Computed values

tetragonal BeZnSi2N4 (#82) was studied in DD-r2SCANH with spin-orbit coupling, where its theoretical band gap equals 5.64 eV. Within r2SCAN+rVV10, the (001) surface of BeAu2O4 (P4/nmm) is found to have a semilocal ionisation energy of 8.30 eV and a semilocal electron affinity of 6.57 eV. tetragonal Cd5CuRh4 (#83) was studied in DFT-r2SCAN, where its density equals 10.66 g/cm³, its energy above competing phases equals 32 meV/atom, its cohesive energy equals 3.21 eV/atom and its states at Fermi level equals 0.45 per eV per atom. Within DFT-r2SCAN, a (20-1)-oriented surface of monoclinic Sn3Al2Ir3Os3Ta5Li2 (#5) (remark: may be polar) is found to have a surface energy of 2.40 J/m2. A (211)-oriented surface of defect chalcopyrite Ga2CdS4 was studied in r2SCAN+rVV10, where its surface energy equals 0.72 J/m2. tetragonal Ir3Si (#140) was studied in DFT-r2SCAN, where its formation energy equals -0.40 eV/atom. Measurements on Ir3Si (I4/mcm) find a formation enthalpy of -36.7 kcal/mol, or -0.398 eV/atom (298 K). The (010) surface of Mn2Fe7Si3 (P-1) was studied in DFT-r2SCAN, where its surface energy equals 1.71 J/m2. A (110)-oriented surface of orthorhombic TiNa4O4 (#63) was studied in DFT-r2SCAN, where its ionization potential equals 3.76 eV. Within DFT-r2SCAN, a (20-1)-oriented surface of monoclinic Mo3LiO2N2 (#11) (remark: perhaps lowered by a distortion) is found to have a surface energy of 2.23 J/m2. trigonal ordered LiBa0.5Sr0.5P (#164) was studied in DFT-HSE06, where its formation energy equals -1.07 eV/atom. Within r2SCAN+rVV10, monoclinic N2OC2F33P5 (#8) is found to have a hole self-trapping energy of 0.43 eV and a depth of the self-trapped hole's level of 1.59 eV. tetragonal Ba2Na2CsH5Cl2 (#139) was studied in r2SCAN+U ΔSCF, scaled to measurement, where its estimated energy of Ce³⁺'s lowest 4f-5d absorption equals 3.44 eV. Within DFT-r2SCAN, the (0001) surface of Mg6Hg2Ti4O7 (P-3m1) is found to have a surface energy of 0.68 J/m2. hexagonal BeCu4Y (#187) was studied in DFT-r2SCAN, where its volume equals 14.0 Å³/atom. Within DFT-r2SCAN, monoclinic VAuO4 (#15) is found to have a bulk modulus of 30 GPa. monoclinic Sr5O6 (#12) was studied in DFT-HSE06, where its magnetic moment equals 0.00 μB/atom. Li2PrGe2 (I4/mmm) was studied in DFT-r2SCAN, where its bulk modulus equals 52 GPa. A (131)-oriented surface of orthorhombic VTiB3 (#63) was studied in DFT-PBEsol, where its work function equals 4.61 eV. The (10-12) surface of Sr3Ca2Pb3 (P63/mcm) was studied in DFT-r2SCAN, where its surface energy equals 0.50 J/m2. Within DFT-HSE06, Sn3O4 (P21/c) is found to have a theoretical band gap of 2.76 eV. When Sn3O4 (P21/c) is measured, the band gap is 2.46 eV (powder, nanostructure, UV-vis diffuse reflectance). Within r2SCAN+rVV10, Mg7W3Mo3(OH)2N12 (P3m1) is found to have a density of 7.53 g/cm³, an energy above competing phases of 44 meV/atom and a cohesive energy of 5.52 eV/atom. tetragonal PbW6Ta13 (#139) was studied in DFT-PBEsol, where its formation energy equals -0.03 eV/atom. Within r2SCAN+U, triclinic V4In3NiO16 (#2) is found to have a shear modulus of 46 GPa and a Young's modulus of 117 GPa. Within r2SCAN+U, a (11-1)-oriented surface of monoclinic WLuO4 (#13) is found to have a surface energy of 0.93 J/m2. hexagonal NbScN2 (#194) was studied in HSEsol, where its theoretical least direct gap equals 0.35 eV, its theoretical band gap with spin-orbit coupling equals 0.30 eV, its density equals 6.59 g/cm³ and its energy above competing phases equals -129 meV/atom. Within DFT-HSE06, tetragonal Li4OBrCl (#129) is found to have a theoretical least direct gap of 6.55 eV and a theoretical band gap with spin-orbit coupling of 6.28 eV. triclinic AlTi5GeSi8 (#2) was studied in DFT-r2SCAN, where its bulk modulus equals 142 GPa. hexagonal Ti4GaC2Bi2 (#194) was studied in DFT-r2SCAN, where its theoretical band gap equals 0.00 eV. orthorhombic Sc10BaC8 (#17) was studied in a learned potential, on a structure that the potential relaxed and DFT didn't, where its volume by a learned potential, on a structure that it relaxed and DFT didn't equals 16.39 Å³ per atom, its formation energy by a learned potential, on a structure that it relaxed and DFT didn't equals -0.361 eV per atom and its energy above rivals by a learned potential, on a structure that it relaxed and DFT didn't equals 239 meV per atom. CsMo3Se3 (P63/m) was studied in r2SCAN+rVV10, where its shear modulus equals 20 GPa and its Young's modulus equals 51 GPa. A (100)-oriented surface of tetragonal Fe5TiSi2 (#123) was studied in DFT-r2SCAN, where its surface energy equals 2.25 J/m2. Within DFT-r2SCAN, trigonal AlBe2Co3 (#164) is found to have a magnetic moment of 0.00 μB/atom.